Simulation summary

compound  space group  case  observed  method  remark  calculated band gap [eV]
MnCs₂H₃F₃  Fmm2  -  -  r2SCAN  -  2.20
Al₆Y₃InSc₂N₁₂  P31m  -  -  SCAN  -  2.39
ZrTi₃O₈  P-42m  -  -  HSE06  -  4.07
wurtzite cadmium monosulfide  -  -  band gap = 2.4 eV (greenockite)  AM05  -  1.10
β-gallium monosulfide  P6₃/mmc  ultrathin sheet, thickness of 3 layers  GaS (2H hexagonal, P63/mmc): band gap = 2.7 eV (few layers, 5 layers, spectroscopic imaging ellipsometry)  HSE06@PBE  -  2.60
manganese(II) pyrovanadate  C2/m  -  band gap = 1.75 eV (beta, monoclinic thortveitite-like, powder, UV-vis diffuse reflectance)  r2SCAN  -  0.62
lanthanum monosilicide  Cmcm  (100) face, thickness t = 11.5 Å  bulk LaSi (Pnma): band gap = 0 eV (metallic, no gap)  r2SCAN  -  0.00
BiSbTe₃  Cm  ultrathin sheet, thickness 1 layer  -  PBE+D3(BJ)  -  0.79
Sn₄ZrHf₃Se₁₆  -  ultrathin sheet  -  PBEsol  -  0.00
Al₂Ga₂Se₃S₃  Cm  -  -  PBE0  -  2.35
1T-hafnium(IV) sulfide  P-3m1  ultrathin sheet, thickness of 5 layers  bulk HfS2 (P-3m1): band gap = 1.96 eV (indirect)  HSE06  -  1.79
FeNi  Pmmn  -  -  r2SCAN  -  0.00
Bi₂BaCl₈  C2/m  -  -  PBE0@PBE  -  4.68
InAgI₄  P2/m  ultrathin sheet, thickness of 2 layers  -  HSE06  -  1.46
WMoZn₆N₈  Pm  -  -  PBEsol  -  2.20
2H-molybdenum(IV) telluride  -  ultrathin sheet, thickness of 2 layers  MoTe2 (P63/mmc): optical gap = 1.1 eV (monolayer, direct)  r2SCAN  -  1.08
HgZnSe2  P3m1  -  -  HSE06  -  0.82
Sc₂InBN₄  Cm  (010) face, thickness t = 3.4 Å  -  HSEsol  doubtful: the cells may differ in a second way, such as a distortion that only some of them made, so their differences needn't come from the stated change  2.47
MgLiP  P-62m  (10-10) surface, 17.0 Å film  bulk MgLiP (F-43m): band gap = 2.43 eV (optical)  HSE06@PBE  -  1.14
Mo₂WS₃Se₃  Cm  -  -  rev-vdW-DF2  -  0.70
InAl₃AsSb₃  Pm  -  -  PBEsol  -  0.20
Ge₅Sn  I-4m2  (100) face, H-capped slab of thickness 6.2 Å  -  PBEsol  -  0.85
cuprite (red copper oxide)  -  (111) face, thickness t = 5.0 Å  bulk Cu2O (cuprite, Pn-3m): band gap = 2.2 eV  HSE03  -  1.72
InGaAlAs3  P3m1  -  -  PBEsol  -  0.26